{"compound": "intermetallic Cd5Cu", "space_group": "P4/mmm", "method": "r²SCAN", "volume [Å3/atom]": 20}
{"compound": "ordered Sn0.75Ge0.25O2", "space_group": "C222", "method": "rigid-ion Morse (force field)", "volume [Å3/atom]": 12}
{"compound": "VNi7", "space_group": "P-6m2", "method": "r²SCAN", "volume [Å3/atom]": 11}
{"compound": "PdCaPO6", "space_group": "P312", "system": "biaxially strained by -3.6% in the (0001) plane", "method": "r²SCAN+rVV10", "volume [Å3/atom]": 11}
{"compound": "strontium aluminum tin oxide SrAl2SnO6", "space_group": "P-3m1", "method": "MACE-MPA-0+D3(BJ) (machine-learned potential)", "volume [Å3/atom]": 12}
{"compound": "indium sulfide InS", "space_group": "Pm-3m", "method": "MS0", "volume [Å3/atom]": 21, "measured": "InS (Pnnm): volume 23.29 Å³/atom (diffraction)"}
{"compound": "barium platinum fluoride Ba2PtF6", "space_group": "I4/mmm", "method": "GGA-PBEsol", "volume [Å3/atom]": 16}
{"compound": "tin bismuth hafnium oxide SnBi2HfO6", "space_group": "R3", "method": "GGA-PBEsol", "volume [Å3/atom]": 15}
{"compound": "ordered PbS0.2Se0.8", "space_group": "Immm", "method": "HSE", "volume [Å3/atom]": 29}
{"compound": "CoAg6Al", "space_group": "P4/mmm", "system": "+2.25% biaxial strain in the (001) plane", "method": "GGA-PBEsol", "volume [Å3/atom]": 16}
{"compound": "nickel aluminum phosphide Ni8Al2P", "space_group": "Immm", "system": "uniaxially strained by +2.4% along [100]", "method": "MACE-MPA-0 (machine-learned potential)", "volume [Å3/atom]": 12}
{"compound": "B4BiAsSb2", "space_group": "Amm2", "system": "+0.8% biaxial strain in the (001) plane", "method": "GGA-PBEsol", "volume [Å3/atom]": 17}
{"compound": "intermetallic MoW6", "space_group": "C2/m", "method": "r²SCAN", "volume [Å3/atom]": 16}
{"compound": "Al6AsP5", "space_group": "Cm", "system": "+2% uniaxial strain along [001]", "method": "r²SCAN", "volume [Å3/atom]": 21}
{"compound": "In4AuIrCaSr", "space_group": "P1", "method": "PET-MAD-S 1.6 (machine-learned potential)", "volume [Å3/atom]": 24}
{"compound": "ZrGeO4", "space_group": "P4/nbm", "system": "biaxially strained by -1% in the (001) plane", "method": "HSE", "volume [Å3/atom]": 10, "measured": "unstrained ZrGeO4 (I41/a): volume 10.41 Å³/atom (diffraction)"}
{"compound": "lanthanum iridium arsenide LaIrAs", "space_group": "I4_1md", "method": "r²SCAN", "volume [Å3/atom]": 22}
{"compound": "MnPt15", "space_group": "Pm-3m", "method": "GGA-PBEsol", "volume [Å3/atom]": 15}
{"compound": "intermetallic Ni6Ag2SnPb11", "space_group": "Pm", "method": "r²SCAN+rVV10", "volume [Å3/atom]": 22}
{"compound": "silver zinc tantalum oxide AgZnTaO4", "space_group": "I-4", "method": "CHGNet 0.3.0 (machine-learned potential)", "volume [Å3/atom]": 17}
{"compound": "AgSb2Te4", "space_group": "R-3m", "method": "r²SCAN+D3(BJ)", "volume [Å3/atom]": 30}
{"compound": "ordered Ga1.5Al1.5P2N", "space_group": "P3m1", "method": "TM", "remark": "doubtful: the cell isn't fully relaxed", "volume [Å3/atom]": 17}
{"compound": "Si2GeC3", "space_group": "Cm", "system": "Cm chemical order, 50% hetero-pairs", "method": "PET-OMat-S (machine-learned potential)", "volume [Å3/atom]": 11}
{"compound": "Al5N3PAs", "space_group": "Imm2", "system": "biaxially strained by -0.5% in the (010) plane", "method": "GGA-PBEsol", "volume [Å3/atom]": 14}